Computed values

We ran r2SCAN+rVV10 on YAsTe3 (P2_1/m, monoclinic) and found that its exfoliation energy is 17.8 meV/Å² and its exfoliation energy without the dispersion term is 4.39 meV/Å².

We ran r²SCAN on CaPd4Au3 (Pmma, orthorhombic) and found that its adsorption energy of OH less that of OOH by r2SCAN is -3.41 eV.

We ran r²SCAN on GeSi2As3 (C2/m, monoclinic) and found that its bulk modulus is 24 GPa.

We ran r2SCAN+rVV10 on the (0 0 1) facet of Sr2Ge (Pnma, orthorhombic) (remark: about 0.5 eV less on a face of like energy) and found that its semilocal electron affinity is 1.89 eV and its semilocal ionisation energy is 2.49 eV.

We ran DD-RSH-CAM with spin-orbit coupling on Ba3Sb2O8 (R-3m, rhombohedral) and found that its computed band gap is 6.41 eV.

We ran r²SCAN on the (0 0 1) facet of V20PdSi4C7 (Cmm2, orthorhombic) and found that its surface energy is 2.43 J/m².

We ran RPBE against the same mixture relaxed again on Ti11B24As (R-3m, rhombohedral) (compare: mixture) and found that its energy in RPBE above the mixture of its competing phases is 125 meV per atom.

When schafarzikite-type ZnSb2O4 is calculated with py-sc-fermi, on r2SCAN's energies with HSE06's band edges, the log10 of the free electrons per cm³ at 300 K is 8.0, the Fermi level at 300 K, below the conduction-band bottom is 0.73 eV and the log10 of the dissolved donor atoms per cm³ is 20.6.

When Sb3TeI4Cl3 (P3m1, trigonal) is calculated with G0W0 from r2SCAN, the computed band gap by G0W0 is 2.51 eV.

When CaB2C6 (Fmm2, orthorhombic) is calculated with HSE, the energy of formation is -0.17 eV per atom.

When Gd3N2S (P-3m1, trigonal) (face: (0 0 1)) is calculated with a learned potential, on slabs that it relaxed and DFT didn't, the mean surface energy of the equilibrium shape, from slabs that a learned potential relaxed and DFT didn't is 1.11 J/m², the share of the equilibrium shape on its main form of face, from slabs that a learned potential relaxed and DFT didn't is 97 %, the flatness of the equilibrium shape, from slabs that a learned potential relaxed and DFT didn't is 1, the elongation of the equilibrium shape, from slabs that a learned potential relaxed and DFT didn't is 1.03, the sphericity of the equilibrium shape, from slabs that a learned potential relaxed and DFT didn't is 0.81 and the share of the equilibrium shape on {001}, from slabs that a learned potential relaxed and DFT didn't is 0.00 %.

When a dilute Al solute in HfZrC2 (P4/mmm) is calculated with r²SCAN, the heat of solution of Al is 2.02 eV, the heat of solution of Al at saturation is 2.54 eV and the change of volume by one atom of Al is -4.9 Å³.

We ran r2SCAN+U on Mg7CoMo16O32 (I-42m, tetragonal) and found that its net moment is 0.05 μB per atom.

When the (2 2 1) facet of BaHg (Pm-3m, cubic) is calculated with r²SCAN, the surface energy is 0.51 J/m².

We ran HSE06+D3 on SrCuScTe3 (Cmcm, orthorhombic) and found that its computed least direct gap is 1.13 eV, its computed band gap with spin-orbit coupling is 0.52 eV, its density is 6.18 g/cm³ and its energy above competing phases is -32 meV/atom.

When the (1 1 0) facet of Ba2SrB18 (P4/mmm, tetragonal) is calculated with the study of adsorption in HSE06 (starting from r2SCAN's structures), the adsorption energy of O by HSE06 is -2.28 eV, the adsorption energy of S by HSE06 is -3.00 eV and the adsorption energy of O less that of S by HSE06 is 0.722 eV.

When the (1 0 1) facet of chalcopyrite ZnSnAs2 (I-42d, tetragonal) is calculated with r²SCAN (remark: may be polar), the surface energy is 0.80 J/m².

We ran the study of a defect (r2SCAN, against HSE06's band edges) on As_i in BeCdGe2As4 (I-4, tetragonal) and found that its defect's formation energy in mid-gap, under the growth that favours it is 2.56 eV and its interstitial's formation energy in mid-gap, from its element is 2.54 eV.

We ran r²SCAN on the (0 0 1) facet of IrZnIn (Pmmm, orthorhombic) and found that its work function is 4.25 eV.

When SrP (P-62m, hexagonal) is calculated with an optimally tuned hybrid (PBE-based), the tuned share of exact exchange at short range is 28.4 % and the spread of the Wannier function that it's tuned on is 5.68 Å².

We ran r²SCAN on Ho3AlN (Pm-3m) (remark: 4f moments left out) and found that its net moment is 0.00 μB per atom.

When the (100) surface of ThNi2P2 (P4/nmm) (slab: large) is calculated with RPBE, the adsorption energy of H by RPBE is -0.655 eV.

When the (0 0 1) facet of Hf5N4 (I4/m, tetragonal) is calculated with r²SCAN, the surface energy is 1.63 J/m².

When tetragonal inverse spinel Mg2SnO4 (element: O, face: (0 0 1)) is calculated with r²SCAN, the energy of a vacancy of O in a face is 3.10 eV.

When scheelite-type SrZnF4 is calculated with r2SCAN+rVV10, the net moment is 0.00 μB per atom.

When Cu16Hg7OsSi8Te24S8 (Cm, monoclinic) is calculated with r2SCAN+rVV10, the shear modulus is 25 GPa and the Young's modulus is 65 GPa.

When the (3 3 1) facet of Zr4Zn2N (Fd-3m, cubic) is calculated with r2SCAN+rVV10, the surface energy is 2.25 J/m².

When Pb3ZrTi2O9 (Pmm2) is calculated with r2SCAN+U, the bulk modulus is 92 GPa.

When the (10-14) facet of Sc2SnS (R-3m, rhombohedral) is calculated with r2SCAN+rVV10, the work function is 3.84 eV.

When the (20-21) facet of BaFe2Al9 (P6/mmm, hexagonal) is calculated with r²SCAN, the work function is 3.97 eV.

When Pt3Al (Pm-3m) is calculated with r²SCAN, the density is 17.28 g/cm³, the energy above competing phases is 17 meV/atom, the cohesive energy is 5.88 eV/atom and the states at Fermi level is 0.69 per eV per atom. As measured, Pt3Al (phase not stated) has a density of 17.453 g/cm³ (X-ray).

When CaZn2As2 (P-3m1, trigonal) is calculated with r2SCAN+rVV10, the volume is 20.5 Å³ per atom. In the lab, it shows a volume of 21.03 Å³/atom (diffraction).